Benchmark for RbInSe2 (C2/c)

### Volume
| source | value | notes |
|---|---|---|
| r2SCAN meta-GGA | 34.07 Å³/atom | calculated |
| HSEsol | 32.88 Å³/atom | calculated |
| r2SCAN+rVV10 | 33.1 Å³/atom | calculated |
| measured | 32.77 Å³/atom | diffraction |